Simulation summary

At the N12-SX level, Cd<sub>2</sub>HgSeTe<sub>2</sub>(010) surface in Cm (d<sub>slab</sub> = 9.0 Å) shows a computed E<sub>g</sub> (direct) of 1.798 eV.
According to HSE06 hybrid DFT, MgBeZn<sub>2</sub>O<sub>4</sub>(100) surface in I-42m (d<sub>slab</sub> = 11.0 Å) has an E<sub>vac</sub> − E<sub>CBM</sub> of 5.0 eV.
According to MACE-MPA-0 (machine-learned potential), MnBiS<sub>2</sub>Cl in Pnma (remark: not the ground state) has a V/N of 23 Å³/atom. As measured, it has a volume of 22.68 Å³/atom (diffraction).
At the r2SCAN meta-GGA level, a (0001)-oriented slab of Ti<sub>6</sub>Al<sub>2</sub>O (roughly 9 angstroms thick, using the ordered phase's crystallographic axes, outermost titanium atoms replaced by zirconium) shows a computed energy gap of 0.0 eV.
At the r2SCAN meta-GGA level, a substitutional gallium impurity at the indium site (site 5 of 6) in In<sub>6</sub>Al<sub>2</sub>P<sub>5</sub>Sb<sub>3</sub> in Pm (1-in-12 replacement) shows a substitution energy of 0.2 eV.
According to HSE06 hybrid DFT, AuCu<sub>2</sub>In<sub>4</sub>(100) surface in C2/m (d<sub>slab</sub> = 3.6 Å) has a computed energy gap of 0.0 eV.
At the r2SCAN meta-GGA level, Ca<sub>2</sub>Zn<sub>3</sub>Ga<sub>4</sub>Sn in C222 shows an electronic DOS in a window of about ±0.4 eV centered on the Fermi energy of 0.224 states/eV per atom.
According to HSE06 hybrid DFT, a substitutional bismuth impurity at the antimony site in LaRhNiSnSb in Cmme (1-in-6 replacement) (remark: doubtful: it includes the strain energy of another functional's geometry) has a substitution energy of 1.0 eV.
According to SG4, a substitutional mercury impurity at the aluminum site (site 2 of 2) in Ga<sub>2</sub>AlN<sub>3</sub> in Pm (1-in-8 replacement) (remark: doubtful: it includes the strain energy of another functional's geometry) has a substitution energy of 6.6 eV.
At the MGGAC level, the (10-10) surface of ReB2-type RuB2 in P63/mmc (5.0 Å film) shows an E<sub>vac</sub> − E<sub>F</sub> of 4.9 eV.
At the DFT (PBEsol) level, Zr<sub>2</sub>TiN<sub>2</sub> in C2/m shows an electronic DOS in a window of about ±0.2 eV centered on the Fermi energy of 0.441 states/eV per atom, a Voigt–Reuss–Hill shear modulus of 118.4 GPa, a Hill-averaged Young's modulus of 297.8 GPa, a ν<sub>VRH</sub> of 0.258, a longitudinal sound speed in the polycrystalline material of 7.476 km/s and a transverse sound velocity v<sub>t</sub> of the polycrystalline aggregate of 4.270 km/s.
At the DFT (PBEsol) level, a substitutional indium impurity at the gallium site in W<sub>2</sub>Rh<sub>9</sub>Ga in P4/mmm (1-in-4 replacement) shows an electronic DOS in a window of about ±0.4 eV centered on the Fermi energy of 0.698 states/eV per atom.
At the r2SCAN meta-GGA level, a neutral P vacancy (site 1 of 2) in B4P3Sb in Amm2 (64-atom cell) shows an average displacement of first-nearest-neighbor atoms away from the defect site of -0.693 angstrom and a maximum atomic displacement in the host lattice of 2.292 angstrom.
According to AM05, a neutral silver antisite on the gold site in AuAg<sub>2</sub>Sn in P4/mmm (supercell size: 32 atoms, reference: pure elements) (remark: doubtful: it includes the strain energy of another functional's geometry) has a formation energy E<sub>f</sub> of 0.2 eV.
According to HSE12s, Ga7N4P3 in Cm has a computed E<sub>LUMO</sub> − E<sub>HOMO</sub> of 0.000 eV.
At the mBEEF level, AgInTiS<sub>3</sub>(010) surface in Cmcm (d<sub>slab</sub> = 22.7 Å) (remark: doubtful: the gap is so narrow that the bands may be crossed or inverted) shows a computed E<sub>g</sub> (direct) of 0.067 eV.
According to DFT (PBEsol), FeCo<sub>2</sub>Al<sub>8</sub> in Immm (remark: not the ground state) has an electronic DOS in a window of about ±0.4 eV centered on the Fermi energy of 0.327 states/eV per atom, a spin polarization near the Fermi level of -1.52 % and a max. atomic spin moment m<sub>s</sub> of 0.810 μ_B.
According to HSE06 hybrid DFT, the (100) surface of ScIrGa in Pnma (9.5 Å film) has an electronic DOS in a window of about ±0.2 eV centered on the Fermi energy of 0.534 states/eV per atom.
According to r2SCAN meta-GGA, a neutral lead-site vacancy in K<sub>2</sub>PbZrSe<sub>4</sub> in P2/m (simulation box of 32 atoms) has an average displacement of first-nearest-neighbor atoms away from the defect site of 0.034 angstrom and a maximum atomic displacement in the host lattice of 0.162 angstrom.
At the r2SCAN meta-GGA level, V substituting for Ta (next to 2 Mo, 2 Ta and 4 W) in Ta3W3Mo2 in Amm2 (1 in 12) shows a substitution energy of 0.1 eV.
At the HSE06 hybrid DFT level, a substitutional zinc impurity at the silicon site in tribarium silicate in I4/mcm (1-in-4 replacement) shows a computed maximum bandgap in the neighbourhood of the Fermi energy of 3.929 eV, a computed E<sub>LUMO</sub> − E<sub>HOMO</sub> of 0.810 eV, a net spin magnetic moment per cell of 2 μ_B and a max. atomic spin moment m<sub>s</sub> of 0.435 μ_B.
At the BEEF-vdW level, a substitutional sulfur impurity at the iodine site in MgH<sub>4</sub>O<sub>2</sub>I<sub>2</sub> in C2/m (1-in-6 replacement) shows a net spin magnetic moment per cell of 1 μ_B and a max. atomic spin moment m<sub>s</sub> of 0.527 μ_B.
At the DFT (PBEsol) level, the (100) surface of MgAg2Cu in I4/mmm (4.0 Å film) (remark: doubtful) shows an E<sub>vac</sub> − E<sub>F</sub> of 4.0 eV.
According to r2SCAN+rVV10, Co<sub>3</sub>NiSe<sub>2</sub>S<sub>6</sub> in C2/m has a density of 5.128 g/cm3, an average nearest-neighbor distance of 2.248 angstrom, a unit-cell edge length a of 9.731 angstrom, a b of 6.716 angstrom, a lattice constant c of 7.569 angstrom and a conventional unit cell angle β of 129.9 °.